Calculated properties

- CrB-type ZrNi, (001)-plane biaxial strain: -2.4%: r2SCAN lattice constant a 3.191 Å, lattice constant b 9.763 Å, lattice constant c 4.160 Å, density 7.683 g/cm³, mean distance to the nearest neighbour 2.658 Å, shortest distance from Ni to its first shell of neighbours 2.638 Å; vs measured: ZrNi (Cmcm): a = 3.268, b = 9.937, c = 4.101 Å (diffraction, on the paper's own axes)
- ScAuGe [P63mc]: PBEsol lattice constant a 4.310 Å, lattice constant c 6.785 Å, density 9.570 g/cm³, mean distance to the nearest neighbour 2.659 Å; vs measured: a = 4.308, c = 6.846 Å (X-ray diffraction)
- LiAgFeO2 [C2/c]: PBE+U lattice constant a 6.317 Å, lattice constant b 9.710 Å, lattice constant c 5.598 Å, β of the conventional cell 115.7 °
- B4P2AsSb [Pmm2]: r2SCAN lattice constant a 3.368 Å, lattice constant b 6.745 Å, lattice constant c 4.794 Å, density 4.603 g/cm³, mean distance to the nearest neighbour 2.031 Å, shortest distance from P to its first shell of neighbours 1.992 Å
- MgScAlO4 [R3m], +1% biaxial strain in the (0001) plane: PBE lattice constant a 3.302 Å, lattice constant c 24.85 Å, density 3.402 g/cm³, mean distance to the nearest neighbour 1.947 Å, shortest distance from Al to its first shell of neighbours 1.855 Å, longest distance from Al to its first shell of neighbours 1.906 Å
- ordered ZnS0.6Se0.2Te0.2 [R3m], (0001)-plane biaxial strain: -1.2%: PBE lattice constant a 3.948 Å, lattice constant c 49.44 Å, density 4.699 g/cm³, mean distance to the nearest neighbour 2.393 Å, shortest distance from Zn to its first shell of neighbours 2.335 Å, longest distance from Zn to its first shell of neighbours 2.658 Å
- PbSiGe2 [P-4m2], (001)-plane biaxial strain: +1%: r2SCAN lattice constant a 4.196 Å, lattice constant c 5.967 Å, density 6.015 g/cm³, mean distance to the nearest neighbour 2.524 Å, shortest distance from Ge to its first shell of neighbours 2.469 Å, longest distance from Ge to its first shell of neighbours 2.689 Å
- PtSnWSe6 [P3m1], under 0.5 GPa pressure: rev-vdW-DF2 lattice constant a 3.670 Å, lattice constant c 17.39 Å, density 7.953 g/cm³, mean distance to the nearest neighbour 2.604 Å, shortest distance from Sn to its first shell of neighbours 2.693 Å, longest distance from Sn to its first shell of neighbours 2.696 Å
- Li2MnTa3O8 [R3m], +1% uniaxial strain along [0001]: PBEsol lattice constant a 5.930 Å, lattice constant c 15.67 Å, density 7.719 g/cm³, mean distance to the nearest neighbour 2.001 Å, shortest distance from Ta to its first shell of neighbours 2.025 Å, longest distance from Ta to its first shell of neighbours 2.133 Å
- NbCoCu [Imma]: PBEsol lattice constant a 4.673 Å, lattice constant b 4.842 Å, lattice constant c 6.755 Å, density 9.359 g/cm³, mean distance to the nearest neighbour 2.496 Å, shortest distance from Cu to its first shell of neighbours 2.337 Å
- B4 ZnO, +1.5% [0001] uniaxial strain: PBEsol lattice constant a 3.216 Å, lattice constant c 5.295 Å, density 5.699 g/cm³, mean distance to the nearest neighbour 1.973 Å, shortest distance from Zn to its first shell of neighbours 1.973 Å, longest distance from Zn to its first shell of neighbours 1.980 Å; vs measured: unstrained ZnO (P63mc): a = 3.25, c = 5.206 Å; unstrained ZnO (wurtzite, P63mc): density 5.67 g/cm³ (300 K)
- AgCoGe2O6 [C2/c]: PBE+U lattice constant a 10.35 Å, lattice constant b 9.094 Å, lattice constant c 5.588 Å, β of the conventional cell 109.0 °
- ordered Sn0.25Ge0.25Si0.5O2 [P3], under 4 GPa pressure: r2SCAN lattice constant a 5.005 Å, lattice constant c 9.164 Å, density 3.137 g/cm³, mean distance to the nearest neighbour 1.667 Å, shortest distance from Sn to its first shell of neighbours 1.892 Å, longest distance from Sn to its first shell of neighbours 1.931 Å
- ordered Ga0.25Al0.75N [P-4m2]: PBEsol lattice constant a 3.120 Å, lattice constant c 8.795 Å, density 4.010 g/cm³, mean distance to the nearest neighbour 1.901 Å, shortest distance from N to its first shell of neighbours 1.892 Å, longest distance from N to its first shell of neighbours 1.943 Å
- Ti2HfO5 [Cm], (001)-plane biaxial strain: -1.2%: PBEsol lattice constant a 9.692 Å, lattice constant b 3.905 Å, lattice constant c 9.641 Å, density 6.453 g/cm³, mean distance to the nearest neighbour 1.955 Å, shortest distance from O to its first shell of neighbours 1.839 Å
- ordered In0.8Ga0.2P0.6As0.4 [R3m]: PBEsol lattice constant a 4.156 Å, lattice constant c 51.03 Å, density 5.037 g/cm³, mean distance to the nearest neighbour 2.522 Å, shortest distance from As to its first shell of neighbours 2.448 Å, longest distance from As to its first shell of neighbours 2.625 Å
- MgCdSTe [P3m1], +3% biaxial strain in the (0001) plane: PBE lattice constant a 4.515 Å, lattice constant c 6.954 Å, density 4.010 g/cm³, mean distance to the nearest neighbour 2.596 Å, shortest distance from S to its first shell of neighbours 2.452 Å, longest distance from S to its first shell of neighbours 2.689 Å
- PbSi5 [C2/m]: PBEsol lattice constant a 17.54 Å, lattice constant b 3.990 Å, lattice constant c 8.002 Å, density 4.235 g/cm³, mean distance to the nearest neighbour 2.392 Å, β of the conventional cell 103.2 °
- GaN [P6_3/mmc], under 6 GPa pressure: rVV10 lattice constant a 3.200 Å, lattice constant c 6.258 Å, density 5.011 g/cm³, mean distance to the nearest neighbour 1.848 Å, shortest distance from N to its first shell of neighbours 1.848 Å, longest distance from N to its first shell of neighbours 1.848 Å; vs measured: GaN (P63mc) at ambient pressure: density 6.15 g/cm³ (298 K)
- Al2S3 [R-3c], (0001)-plane biaxial strain: +1.5%: PBE lattice constant a 6.165 Å, lattice constant c 16.31 Å, density 2.786 g/cm³, mean distance to the nearest neighbour 2.414 Å, shortest distance from Al to its first shell of neighbours 2.414 Å, longest distance from Al to its first shell of neighbours 2.480 Å; vs measured: unstrained Al2S3 (γ, R-3c): density 2.36 g/cm³
- thortveitite-type Y2Si2O7, +1% [001] uniaxial strain: r2SCAN lattice constant a 6.867 Å, lattice constant b 8.955 Å, lattice constant c 4.783 Å, density 3.991 g/cm³, mean distance to the nearest neighbour 1.742 Å, shortest distance from O to its first shell of neighbours 1.624 Å; vs measured: Y2Si2O7 (C2/m): a = 6.873, b = 8.97, c = 4.718 Å (298 K, on the paper's own axes); unstrained Y2Si2O7 (keiviite, monoclinic, thortveitite group, C2/m): density 4.05 g/cm³
- ordered W0.5Mo0.5SSe [P3m1]: rev-vdW-DF2 lattice constant a 3.234 Å, lattice constant c 12.68 Å, density 7.254 g/cm³, mean distance to the nearest neighbour 2.459 Å
- WMo [C2/m]: PBEsol lattice constant a 5.438 Å, lattice constant b 17.76 Å, lattice constant c 2.727 Å, density 14.98 g/cm³, mean distance to the nearest neighbour 2.715 Å, β of the conventional cell 109.5 °
- Ta2VNbO10 [Amm2], under 15 GPa pressure: PBE lattice constant a 6.727 Å, lattice constant b 6.769 Å, lattice constant c 8.786 Å, density 5.526 g/cm³, mean distance to the nearest neighbour 1.797 Å, shortest distance from Ta to its first shell of neighbours 1.833 Å
- ordered Al0.5Ga0.5P0.5As0.5 [Pmc2_1], under 1.5 GPa pressure: PBEsol lattice constant a 3.898 Å, lattice constant b 6.747 Å, lattice constant c 6.420 Å, density 3.985 g/cm³, mean distance to the nearest neighbour 2.372 Å, shortest distance from As to its first shell of neighbours 2.424 Å
- W5Mo2N7 [P-6m2], -1% [0001] uniaxial strain: r2SCAN lattice constant a 2.870 Å, lattice constant c 20.01 Å, density 14.06 g/cm³, mean distance to the nearest neighbour 2.168 Å, shortest distance from N to its first shell of neighbours 2.142 Å, longest distance from N to its first shell of neighbours 2.236 Å
- PrNbNi11 [Imm2]: PBE lattice constant a 4.708 Å, lattice constant b 8.357 Å, lattice constant c 8.442 Å
- ordered Cu2Cd0.5Zn0.5SnS4 [P-42m], (001)-plane biaxial strain: +1%: PBEsol lattice constant a 5.506 Å, lattice constant c 10.68 Å, density 4.749 g/cm³, mean distance to the nearest neighbour 2.324 Å, shortest distance from Sn to its first shell of neighbours 2.449 Å, longest distance from Sn to its first shell of neighbours 2.451 Å
- La2PdCoSi4 [Amm2], under 4 GPa pressure: PBEsol lattice constant a 6.444 Å, lattice constant b 3.898 Å, lattice constant c 11.29 Å, density 6.506 g/cm³, mean distance to the nearest neighbour 2.499 Å, shortest distance from Pd to its first shell of neighbours 2.420 Å
- SnZrO3 [R3m], +1% biaxial strain in the (0001) plane: PBEsol lattice constant a 5.943 Å, lattice constant c 7.155 Å, density 5.870 g/cm³, mean distance to the nearest neighbour 2.070 Å, shortest distance from O to its first shell of neighbours 2.032 Å, longest distance from O to its first shell of neighbours 2.224 Å
- CdMnSe2 [C2/m], -0.5% biaxial strain in the (010) plane: PBEsol lattice constant a 14.30 Å, lattice constant b 3.891 Å, lattice constant c 6.730 Å, density 6.538 g/cm³, mean distance to the nearest neighbour 2.706 Å, shortest distance from Se to its first shell of neighbours 2.669 Å
- HfSnO4 [Cmmm], -2% [010] uniaxial strain: PBEsol lattice constant a 6.760 Å, lattice constant b 6.688 Å, lattice constant c 3.217 Å, density 8.247 g/cm³, mean distance to the nearest neighbour 2.057 Å, shortest distance from O to its first shell of neighbours 2.045 Å